Calculated properties

We ran r2SCAN+D3(BJ) on ZnSeO4 [I41/a] and found that its onset of strong absorption (10 per μm) is 4.397 eV, its reflectance at 589 nm is 11.07 %, its refractive index at 589 nm is 1.997, its extinction coefficient at 589 nm is 0.000, its refractive index at 193 nm is 1.983 and its extinction coefficient at 193 nm is 0.552.
When CaAg2GeS3Se [P21] is calculated with DFT-HSE06, the calculated band gap is 2.4 eV.
We ran PET-MAD-S 1.6 (machine-learned potential) on Y4Ir7Pb6 [Im-3m] (uniaxial strain ∥ [001]: -0.5%) and found that its volume is 21 Å³ per atom.
We ran MACE-MPA-0 (machine-learned potential) on ordered In0.2Al0.8P0.2As0.8 [R3m] and found that its formation energy is -0.4 eV per atom.
We ran DFT-PBEsol on Mg2Y3In [P-3m1] and found that its lowest optical phonon at the zone centre (negative if imaginary) is 74.77 cm⁻¹.
When Sc2O [P-3m1] is calculated with HSE12s, the calculated band gap is 0.0 eV.
When BaAs2O6 [C2/c] (uniaxial strain ∥ [001]: -0.75%) is calculated with DFT-r2SCAN, the volume is 14 Å³ per atom.
We ran rev-vdW-DF2 on Sb2STe2 [C2/m] and found that its density of states within about 0.2 eV of the Fermi level is 0.382 states/eV per atom.
When CaAg4P2 [R-3m] is calculated with PET-MAD-S 1.6 (machine-learned potential), the volume is 19 Å³ per atom.
We ran LAK on Zr2Ta3Cr [R-3m] (uniaxial strain ∥ [1-100]: +2.4%) and found that its density of states within about 0.2 eV of the Fermi level is 1.345 states/eV per atom, its energy relative to the unstrained cell is 4.987 meV/atom and its uniaxial stress, positive in tension is 3.713 GPa.
When GeH3BCl5AsSi [P21/m] (at 1 GPa) is calculated with HSE06+D3(BJ) (remark: doubtful), the hole mass (harmonic mean over directions) is 1.599 m_e.
In the lab, C28H32CdO9 (C2) shows a volume of 9.73 Å³/atom (295 K, diffraction). When C28H32CdO9 [C2] is calculated with r2SCAN+D3(BJ), the volume is 9 Å³ per atom.
Measurements on unstrained Ar (solid, Fm-3m) find an electron mass of 0.45 m_e (from Wannier series of CH3I impurity, impurity exciton spectra). We ran SCAN+rVV10 on face-centered cubic Ar (+1.6% (111) biaxial strain, out-of-plane dimension fixed) and found that its mean electron effective mass is 0.54 electron masses.
When Cu3Pb3Se5Te [P3m1] (on the lattice of Sn3Pb3Se5Te) is calculated with DFT-PBEsol, the calculated band gap is 0.0 eV.
We ran HSEsol on PtPdZnGa [P4mm] and found that its calculated band gap is 0.0 eV.
When MgTaCo2 [Fm-3m] is calculated with DFT-r2SCAN, the elastic Debye temperature is 435.6 K.
We ran DFT (LDA) on KInMo2O8 [P-3m1] (remark: doubtful: it includes the strain energy of another functional's geometry) and found that its formation energy is -2.2 eV per atom.
When Hf2TiS6 [C2/m] is calculated with rev-vdW-DF2, the calculated band gap is 0.4 eV.
We ran AM05 on LiCu3ZrTe4 [P-43m] and found that its lowest optical phonon at the zone centre (negative if imaginary) is 58.93 cm⁻¹.
When ordered InGaSe1.5Te1.5 [P2/m] is calculated with optB88-vdW (remark: doubtful: it includes the strain energy of another functional's geometry), the formation energy is -0.3 eV per atom.
We ran DFT-r2SCAN on CuSbAs2 [I-42d] (under biaxial strain of +3% in the (001) plane) and found that its density of states within about 0.2 eV of the Fermi level is 0.115 states/eV per atom, its energy relative to the unstrained cell is 11.69 meV/atom and its mean in-plane stress, positive in tension is 2.534 GPa.
When ordered HgSe0.5S0.5 [P-4m2] is calculated with DFT (LDA), the formation energy is -0.2 eV per atom.
We ran DFT (LDA) on PNO2H6 [C2/m] and found that its density of states within about 0.2 eV of the Fermi level is 0.528 states/eV per atom.
We ran DFT-PBEsol on TaP [Cmcm] and found that its density of states within about 0.2 eV of the Fermi level is 0.465 states/eV per atom and its mean Fermi velocity is 4.592 10⁵ m/s.
When Al3BNP3 [Cm] is calculated with PET-MAD-S 1.6 (machine-learned potential), the shear modulus (Hill average) is 65.60 GPa, the Young's modulus (Hill average) is 162.1 GPa, the Poisson's ratio (Hill average) is 0.236, the longitudinal speed of sound in a polycrystal is 8.465 km/s, the transverse speed of sound in a polycrystal is 4.979 km/s and the elastic Debye temperature is 657.7 K.
When a sheet of HfSn2S6 (+1.2% biaxial strain in its plane) is calculated with SCAN, the ionization potential is 7.1 eV.
We ran DFT-r2SCAN on TiSe3 [Cmcm] and found that its density of states within about 0.2 eV of the Fermi level is 0.069 states/eV per atom.
We ran HSE06+D3(BJ) on SnPt4S7Se3 [P3m1] (at p = 3 GPa) and found that its calculated band gap is 0.0 eV.
When ordered In0.5Al0.5P0.25As0.75 [Cmmm] is calculated with DFT-PBEsol, the density of states within about 0.2 eV of the Fermi level is 0.468 states/eV per atom.
In experiments on NiO (Fm-3m), the density is 6.809 g/cm³ (bunsenite, X-ray density) and a = 4.17 Å (rock salt). We ran rev-vdW-DF2 on cubic NiO and found that its density is 6.868 g/cm³, its mean distance to the nearest neighbour is 2.082 Å, its lattice constant a is 4.165 Å and its mean distance from the Ni site to its 3 nearest neighbours is 2.082 Å.
We ran Hartree-Fock on Sr2MnBr6 [R-3] and found that its largest spin moment on one atom is 4.741 μB.
When GaSeBr7 [Pc] (ε = +2% along [100], all other strain components zero) is calculated with rev-vdW-DF2 (remark: doubtful), the hole mass (harmonic mean over directions) is 3.294 m_e.